DFT results

r²SCAN run on CaNi2Si (R-3m) finished: average volume per atom = 16.8 Å³ per atom [expt.: CaNi2Si (P63/mmc): volume = 17.16 Å³/atom (diffraction)]